La2Cr2CSi2 (I4/mmm, No. 139), at 6 GPa
functional: PET-OMat-S (machine-learned potential)
cell volume per atom: 17 Å³ per atom

KRuBi2O6 (R3, No. 146), -3.6% biaxial strain in the (0001) plane, other dimensions held
functional: r2SCAN meta-GGA
remark: doubtful
reflectance at 589 nm: 23.21 %
real refractive index (589 nm): 2.227
Im(ñ) at 589 nm: 1.090
real refractive index (193 nm): 2.338
Im(ñ) at 193 nm: 1.620

PbSn4Se5 (C2/m, No. 12), +1.2% biaxial strain in the (001) plane
functional: r2SCAN meta-GGA
maximum first-shell bond length around lead: 3.094 Å
strain component in the direction normal to (001): -0.816 %

Ti5VAlC3 (R3m), -0.5% uniaxial strain along [0001]
functional: DFT (PBEsol)
cell volume per atom: 13 Å³ per atom

Bi3RuSc2O9 (P-3m1, No. 164)
functional: GAM
net magnetic moment μ: 0.1 μ_B/atom

TaNb5C6 (R32, No. 155)
functional: DFT (PBEsol)
cell volume per atom: 13 Å³ per atom

Rb4TeSSe4 (Cm), +0.8% biaxial strain in the (100) plane
functional: r2SCAN meta-GGA
cell volume per atom: 35 Å³ per atom

AuAgIn2 (P3m1, No. 156), at 4 GPa
functional: BLYP
N(E) within ~0.2 eV of E_F: 0.340 states/eV per atom

CoRhAs2 (P2_1/m, No. 11)
functional: r2SCAN meta-GGA
N(E) within ~0.2 eV of E_F: 0.580 states/eV per atom
arithmetic mean of the Voigt and Reuss shear moduli: 77.08 GPa
isotropic Young's modulus in the Voigt–Reuss–Hill (VRH) scheme: 201.1 GPa
VRH Poisson's ratio: 0.304
v_L (polycrystal): 5.516 km s⁻¹
S-wave velocity of the polycrystalline material: 2.926 km s⁻¹

MnCo2Sn (Fm-3m, No. 225)
functional: r2SCAN meta-GGA
N(E) within ~0.2 eV of E_F: 0.434 states/eV per atom
average electron speed at the Fermi level: 4.862 10⁵ m/s
spin polarisation in the vicinity of the Fermi level: 17.65 %
maximum local spin moment: 3.466 μB
expt.: ordered moment = 3.6 μB (L2_1, for Mn)

Sr3SnGe5P6 (Cm, No. 8)
functional: HSE06 hybrid DFT
remark: doubtful: it includes the strain energy of another functional's geometry
formation energy from the elements: -0.4 eV per atom

CaGa2Se2Te2 (Cccm), +3.6% biaxial strain in the (001) plane
functional: r2SCAN meta-GGA
cell volume per atom: 30 Å³ per atom

Ti3V3MoFe (R-3, No. 148)
functional: HSE06 hybrid DFT
cell volume per atom: 14 Å³ per atom

palladium (Fm-3m, No. 225), +0.75% biaxial strain in the (111) plane
functional: AM05
cell volume per atom: 15 Å³ per atom
expt.: unstrained Pd (Fm-3m): volume = 14.75 Å³/atom (diffraction)

Sc4TiAsTe2 (P2/m, No. 10)
functional: DFT (PBEsol)
remark: not the ground state
N(E) within ~0.2 eV of E_F: 0.645 states/eV per atom
spin polarisation in the vicinity of the Fermi level: -5.49 %
arithmetic mean of the Voigt and Reuss shear moduli: 24.60 GPa
isotropic Young's modulus in the Voigt–Reuss–Hill (VRH) scheme: 65.30 GPa
maximum local spin moment: 1.635 μB
VRH Poisson's ratio: 0.327

barium dititanate (Pnma, No. 62)
functional: r2SCAN meta-GGA
maximum first-shell bond length around barium: 3.085 Å